Calculated properties

Formula & Symmetry & System & Functional & Remark & Result & experimental value \\
\hline
C$_3$H$_3$N$_7$O$_3$ & P$\bar{1}$, No. 2 & - & LDA & doubtful & directional harmonic mean hole mass ⟨1/m$_h$*⟩⁻¹ 4.044 m_e & - \\
orthorhombic calcium zirconium trioxide & - & uniaxial [010] strain of +1.6% & GLLB-SC & - & calculated E$_g$^dir 7.249 eV & - \\
Cu$_7$Ni$_2$Sn$_3$ & Imm2, No. 44 & - & HISS & - & density of states N(E) averaged over approximately E$_F$ ± 0.4 eV 0.243 states/eV per atom & - \\
C$_4$H$_4$O$_2$ & P$\bar{1}$, No. 2 & at 1 GPa & GLLB-SC & - & calculated band-gap energy 6.02 eV & - \\
ZnGaSiN3 & Cc & - & MACE-MPA-0 (machine-learned potential) & without LO-TO splitting & highest-frequency Γ mode without LO–TO splitting 842 cm⁻¹ & - \\
AlMg$_2$N$_4$Sb & Pmn2$_1$, No. 31 & - & evGW@r2SCAN & - & calculated band-gap energy 3.87 eV & - \\
1T-platinum(IV) selenide & P$\bar{3}$m1, No. 164 & shear strain of +1.12% between the [1$\bar{1}$00] and [11$\bar{2}$0] directions & LDA & - & density of states N(E) averaged over approximately E$_F$ ± 0.2 eV 0.281 states/eV per atom; average Fermi velocity 4.499 10⁵ m/s; strain-induced change in total energy 0.470 meV atom⁻¹; shearing stress (τ) 0.677 GPa & - \\
CuSe$_6$Y$_3$ & P$\bar{1}$, No. 2 & - & r2SCAN & - & a-axis lattice constant 4.279 Å; b lattice parameter 6.970 Å; unit-cell edge length c 8.762 Å; crystal density 5.278 g/cm^3; mean distance to the closest neighbouring atom 2.624 Å; minimum first-shell coordination distance d$_{min}$ of Y 2.851 Å & - \\
CoLaPtScZn$_4$ & Amm2, No. 38 & - & PET-OMat-S (machine-learned potential) & - & frequency of the lowest Γ-point optical mode (negative values denote imaginary frequencies) 66.52 cm⁻¹ & - \\
Sr4ZnCdGe4O2S12 & P-4 & - & HSE06 & - & C$_{33}$ 79.49 GPa; C$_{44}$ 16.34 GPa; Poisson's ratio (Voigt–Reuss–Hill average) 0.298; longitudinal sound velocity v$_l$ (polycrystalline) 4.490 km/s; transverse acoustic velocity v$_T$ in polycrystalline form 2.410 km/s; Debye temperature derived from elastic moduli 278.4 K & - \\
AuRhS$_2$ & P2/c, No. 13 & - & HSE06 & - & V/N 18.4 A^3/atom & - \\
Mo$_3$Ta$_5$ & P4/mmm, No. 123 & - & PBEsol & - & density of states N(E) averaged over approximately E$_F$ ± 0.2 eV 0.871 states/eV per atom & - \\
HfSSe$_2$TaTe & C2/m, No. 12 & -1.6% isotropic strain within the (010) plane & r2SCAN+D3(BJ) & - & a-axis lattice constant 12.37 Å; b lattice parameter 7.247 Å; unit-cell edge length c 8.767 Å; crystal density 7.855 g/cm^3; mean distance to the closest neighbouring atom 2.591 Å; minimum first-shell coordination distance d$_{min}$ of Te 2.794 Å & - \\
AlAsPSb & Pmm2, No. 25 & - & MACE-MPA-0 (machine-learned potential) & - & formation energy per atom -0.05 eV atom⁻¹ & - \\
triclinic cupric tungstate & P$\bar{1}$, No. 2 & uniaxial [001] strain of +2% & r2SCAN & - & density of states N(E) averaged over approximately E$_F$ ± 0.4 eV 0.340 states/eV per atom; strain-induced change in total energy 0.972 meV atom⁻¹; σ (uniaxial, tension positive) 1.681 GPa & - \\
C$_2$CoPu & Amm2, No. 38 & +0.75% isotropic strain within the (001) plane & PBEsol+SOC & - & density of states N(E) averaged over approximately E$_F$ ± 0.2 eV 1.427 states/eV per atom; largest on-site spin moment 4.302 Bohr magnetons; largest single-atom μ$_{orb}$ (magnitude) 2.524 Bohr magnetons & - \\
Ba2BiTaO6 & C2/m & +1.5% uniaxial strain along [001], other dimensions held & evGW0@PBEsol & - & calculated band-gap energy 3.56 eV & Ba2BiTaO6 (R-3): band gap = 3.2 eV (film, 40 nm, optical absorption) \\
Mo$_5$Ti$_3$ & P4/mmm, No. 123 & +2.4% isotropic strain within the (110) plane & r2SCAN & - & strain along the (110) plane normal -2.710 % & - \\
C$_{32}$H$_{22}$Br$_2$O$_2$ & P$\bar{1}$, No. 2 & - & rVV10 & doubtful & directional harmonic mean hole mass ⟨1/m$_h$*⟩⁻¹ 1.441 m_e & - \\
As$_4$B$_2$GaIn & Cm, No. 8 & at 2.5 GPa & HSE06 & - & calculated band-gap energy 0.91 eV & - \\
Cs$_2$F$_6$KMo & Fm$\bar{3}$m, No. 225 & - & HSE06 & - & Hill-averaged shear modulus G$_H$ 16.61 GPa; polycrystalline Young's modulus (Hill) 42.91 GPa; C$_{11}$ 70.10 GPa; C$_{12}$ 16.44 GPa; C$_{44}$ 11.93 GPa; largest on-site spin moment 2.602 Bohr magnetons & - \\
AlB2N2P & P3m1 & - & PET-OMAD-S (machine-learned potential) & - & formation energy per atom -0.69 eV atom⁻¹ & - \\
molybdenum diarsenide & Cmc2$_1$, No. 36 & -2% isotropic strain within the (001) plane & PBEsol & - & V/N 16.3 A^3/atom & unstrained MoAs2 (C2): volume = 16.77 Å³/atom (diffraction) \\
Mo4ReS9Te & Cm & -2.4% biaxial strain in the (001) plane, other dimensions held & HSE06+D3(BJ) & - & density of states N(E) averaged over approximately E$_F$ ± 0.4 eV 0.263 states/eV per atom; spin polarisation near the Fermi level 16.61 %; largest on-site spin moment 0.568 Bohr magnetons & - \\